Simulation summary

SiS₂ (silicon disulfide) (P4₂/nmc, no. 137), 2D form, number of layers: 1; PBE+D3(BJ); calculated minimum direct band gap 2.263 eV
ordered InAl₀.₅Ga₀.₅O₃ (Pm, no. 6); r2SCAN; Hill-averaged shear modulus GH 87.82 GPa; VRH-averaged elastic modulus E 230.1 GPa; highest phonon frequency at q = 0 for the cell used in the calculation 667.4 cm^-1; ΔE_mix vs. R3m InAlO₃ and R3m InGaO₃ 0.102 meV atom⁻¹; νH 0.310; aggregate compressional wave velocity VP 7.133 km/s
D019 Ti3In (P63/mmc), (0001) surface, 9.5 Å film; PBEsol; density of states within about 0.2 eV of the Fermi energy 1.677 states/eV per atom
WSnSe4 (P-6m2); rev-vdW-DF2; density of states within about 0.4 eV of the Fermi energy 0.335 states/eV per atom
C1 Hf4 N5 Nb2 (P3̄m1, no. 164); MACE-MPA-0 (machine-learned potential); Hill-averaged shear modulus GH 165.1 GPa; VRH-averaged elastic modulus E 416.0 GPa; second-order elastic constant C11 535.6 GPa; second-order elastic constant C12 177.1 GPa; second-order elastic constant C13 159.6 GPa; second-order elastic constant C33 535.5 GPa
S1 Se1 Sn1 (P2₁/m, no. 11), 2D form, 2-layer; r²SCAN+D3(BJ); electron affinity χ 5.22 eV
A15 V₃Ir (Pm3̄n, no. 223), Mn at the Ir position (Mn_Ir), 1 out of 8; r2SCAN (remark: doubtful: it includes the strain energy of another functional's geometry); substitution energy 1.85 eV
TiO₂ (titanium dioxide) (Pnma, no. 62), (010)-oriented surface, t_film = 9.4 Å; HSE06; calculated VBM–CBM gap 4.49 eV [experimental value: bulk TiO2 (phase not stated): band gap 3.03 eV (0 K)]
orthorhombic chromium vanadate (Cmcm, no. 63), Hf at the vanadium position (Hf_V), 25% Hf-doped; PBEsol; calculated largest spacing between adjacent energy levels near the Fermi level 0.598 eV; calculated energy of the lowest unoccupied state relative to the highest occupied state 0.000 eV [experimental value: undoped CrVO4 (orthorhombic CrVO4-type (phase III), Cmcm): band gap 2.62 eV (powder, 300 K, optical absorption)]
CaCu5-type lanthanum pentanickel; PBE; density of states within about 0.4 eV of the Fermi energy 1.109 states/eV per atom; spin polarisation of the electronic states near the Fermi level -33.98 %; maximum spin magnetic moment on a single atom 0.379 μB
Cd1 Pb1 S1 Se1 (R3m, no. 160), (112̄0)-oriented surface, t_film = 8.2 Å; PET-OMAD-S (machine-learned potential); surface formation energy 0.36 J/m2
C5 Ti8 (R3̄m, no. 166), N at the C position (N_C) (site 3 of 3), 1 out of 10; SevenNet-l3i5 (machine-learned potential); substitution energy -1.61 eV